Computed values

HSE06 run on CsMgScSe2S (P2_1/m, no. 11) finished: calculated E_g^dir = 2.80 eV, calculated E_g (with SOC) = 2.73 eV
HSE06 run on Li2SbAsO6 (R3, no. 146) finished: calculated E_g^dir = 5.45 eV
HSE06 run on cubic In2O3 finished: calculated E_g^dir = 2.63 eV, mass density = 7.07 g/cm3, energy above the convex hull of competing phases = -533 meV/atom; vs lab value: optical gap 3.75 eV (undoped), density 7.18 g/cm³ (bcc)
HSE06 run on K4PdPtAs4 (C2/m, no. 12) finished: calculated E_g^dir = 1.24 eV, calculated E_g (with SOC) = 1.19 eV
HSE06 run on ZrSe2 (P63/mmc) finished: calculated E_g^dir = 0.70 eV, calculated E_g (with SOC) = 0.54 eV, mass density = 5.03 g/cm3, energy above the convex hull of competing phases = 44 meV/atom; vs lab value: ZrSe2 (1T, P-3m1): band gap 1.1 eV; ZrSe2 (P-3m1): smallest direct gap 1.61 eV; ZrSe2 (hexagonal, P-3m1): density 5.48 g/cm³
HSE06 run on TbYF6 (P321, no. 150) (remark: 4f levels left out) finished: calculated E_g^dir = 10.12 eV
HSE06 run on Bi2Te3 (C2/m, no. 12) finished: calculated E_g^dir = 0.68 eV, calculated E_g (with SOC) = 0.16 eV; vs lab value: Bi2Te3 (R-3m): smallest direct gap 0.18 eV, band gap 0.15 eV (0 K)
HSE06 run on Li2MgGeSe4 (I-4, no. 82) finished: calculated E_g^dir = 3.15 eV, calculated E_g (with SOC) = 2.93 eV
r2SCANh run on Sc2Hf3Co3Cu2Ge2Sb3 (R3m, no. 160) finished: calculated E_g^dir = 1.57 eV, mass density = 8.96 g/cm3
HSE06 run on Ga3AsSe3 (Pmm2) finished: calculated E_g^dir = 1.50 eV, calculated E_g (with SOC) = 1.47 eV; vs lab value: Ga2.25As0.75Se2.25 (alloy, sphalerite, F-43m): band gap 1.7 eV (conductivity and Hall vs temperature)
HSE06+D3 run on CdCl2·H2O (P-1, no. 2) finished: calculated E_g^dir = 5.10 eV, mass density = 3.28 g/cm3
HSE06 run on Ca4PdSe3 (R-3m, no. 166) finished: calculated E_g^dir = 1.02 eV, calculated E_g (with SOC) = 0.85 eV